SevenNet-l3i5 (machine-learned potential) predicts that alpha-gallium nitride has a mean atomic volume of 12 Å³ per atom. Experimentally, GaN (P63mc) has a volume of 11.52 Å³/atom (diffraction). PW91 gives Mn1 Ni1 Pd1 Pt1 [#47] (shear strain of +1.8% between the [001] and [100] directions) a near-Fermi-level density of states (DOS, window half-width ≈ 0.2 eV) of 0.874 states/eV per atom, a mean Fermi speed of 3.467 10⁵ m/s, a spin polarization near the Fermi level of -20.87 %, a largest atomic spin magnetic moment of 3.856 Bohr magnetons, an E_strained − E_unstrained of 1.609 meV per atom and a shear component of the stress tensor of 1.988 GPa. r2SCAN+D3(BJ) gives ordered MoS₀.₅Se₁.₅ [#156] (+1% isotropic strain within the (0001) plane) a unit-cell parameter a of 3.300 Å, a c-axis lattice parameter of 12.78 Å, a mass per unit volume of 6.352 g/cm3, a mean nearest-neighbor separation of 2.493 Å, a minimum distance from S to its nearest neighbors of 2.424 Å and a longest S bond length in the first coordination shell of 2.424 Å. rev-vdW-DF2 predicts that Mo1 Pt1 Se4 [#164] has a calculated bandgap of 0.0 eV. PBE predicts that an atomically thin sheet of Cd1 Ni1 Te4 Ti1 (under an in-plane biaxial strain of +1%) has a mean nearest-neighbor separation of 2.758 Å, a geometric thickness (center to center of the outermost atoms) of 10.62 Å, a minimum distance from Ti to its nearest neighbors of 2.763 Å and a longest Ti bond length in the first coordination shell of 2.895 Å. PET-OMAD-S (machine-learned potential) gives HfTaC2 [R-3m] (+1.6% uniaxial strain along [1-100]) an E_strained − E_unstrained of 3.317 meV per atom and an axial stress under uniaxial loading (tensile positive) of 5.827 GPa. PBE+U gives Ba2MnTcO6 [I4/mmm] a unit-cell parameter a of 5.805 Å and a c-axis lattice parameter of 8.244 Å. LAK predicts that In2 O2 Te1 [#139] (in the Bi₂O₂Te lattice) has a near-Fermi-level density of states (DOS, window half-width ≈ 0.2 eV) of 0.438 states/eV per atom. PBEsol gives Co2 Fe1 Pd1 [#139] (in the FePdPt₂ lattice) a magnetic moment per atom of 1.7 μ_B/atom. LDA gives YInAl2O6 [R32] a mean atomic volume of 10 Å³ per atom. PET-OMat-S+D3(BJ) (machine-learned potential) gives ordered InP₀.₅As₀.₅ [#216] (-0.8% isotropic strain within the (001) plane) a mean atomic volume of 27 Å³ per atom. HSE06 gives ordered Al₀.₇₅Ga₀.₂₅As [#215] (+1.5% isotropic strain within the (111) plane) a calculated direct band gap of 1.739 eV. In the lab, unstrained Al0.75Ga0.25As (alloy, F-43m) shows a smallest direct gap of 2.42 eV (300 K, Schottky barrier photoresponse). AM05 gives Hg3 S2 Se1 [#164] (remark: doubtful) a density of states at the Fermi energy of 0.453 states/eV per atom. PBE predicts that Hg2 S1 Se2 Zn1 [#8] has a mean distance d_avg of the 4 nearest atoms from the Hg site of 2.665 Å. PBE predicts that manganese selenide (MnSe) [#194] (+1% [0001] uniaxial strain) has a largest atomic spin magnetic moment of 3.945 Bohr magnetons, an E_strained − E_unstrained of 0.435 meV per atom and an axial stress under uniaxial loading (tensile positive) of 0.913 GPa. PBEsol predicts that Ca2 O6 Ru1 Ti1 [#25] (remark: doubtful) has a magnetic moment per atom of 0.1 μ_B/atom. LDA (VWN) gives lead zirconate (PbZrO₃) [#99] a calculated direct band gap of 2.559 eV. PBE+D3(BJ) predicts that S4 Sn1 Zr1 [#12] (in the TiSnS₄ lattice) has a mean nearest-neighbor separation of 2.528 Å and a mean distance d_avg of the 6 nearest atoms from the Zr site of 2.544 Å. PBE+D3(BJ) predicts that an atomically thin sheet of Al1 Cd1 In1 O4 (remark: doubtful: it includes the strain energy of another functional's geometry) has an E_f of -1.6 eV per atom. PBE predicts that rocksalt scandium nitride [#225] has an isotropic Poisson ratio (VRH) of 0.190, a polycrystalline longitudinal elastic wave velocity vl of 9.670 km s⁻¹, a shear sound speed (polycrystalline) of 5.985 km s⁻¹ and an elastic Debye temperature θD of 870.9 K. Experiment gives ScN (Fm-3m) a Debye temperature of 721 K. GFN1-xTB (tight binding) gives ordered In₀.₅Ga₀.₅P [#156] (+0.8% isotropic strain within the (0001) plane) a lowest zone-center optical phonon frequency (negative if imaginary) of 54.87 cm^-1. TPSS gives H5 Ti4 [#111] a near-Fermi-level density of states (DOS, window half-width ≈ 0.2 eV) of 0.560 states/eV per atom. PET-OMAD-S (machine-learned potential) predicts that ZrTaVSi6 [P2] has a shear modulus (VRH average) of 110.0 GPa, an aggregate Young's modulus Y (VRH) of 267.2 GPa, an isotropic Poisson ratio (VRH) of 0.215, a polycrystalline longitudinal elastic wave velocity vl of 6.918 km s⁻¹, a shear sound speed (polycrystalline) of 4.170 km s⁻¹ and an elastic Debye temperature θD of 565.1 K. SevenNet-l3i5 (machine-learned potential) gives HfTi2SiO8 [P2/m] a bulk elastic modulus of 224 GPa.